DFT results

## ThRu$_2$B$_2$(101) slab in Fddd
DFT (r2SCAN) results
surface energy: 2.11 J/m2

## CsTaCl6 in C2/c, gap: HSE06, wavelength: 589, thickness: 500
r2SCAN with independent particles and HSE06's gap, at long wavelengths results
long-wave refractive index by independent particles: 1.92
long-wave birefringence by independent particles: 0.011

## γ-TeO2 in P212121
DFT (r2SCAN) results
electronic permittivity by r2SCAN: 4.30
expt.: TeO2 (alpha, tetragonal paratellurite, P41212): electronic permittivity 5.38 (single crystal, along c, 300 K, FT-IR reflectance)

## LiY(BH$_4$)$_4$ (lithium yttrium borohydride) in P-42m
r2SCAN+rVV10 results
energy of formation: -0.33 eV/atom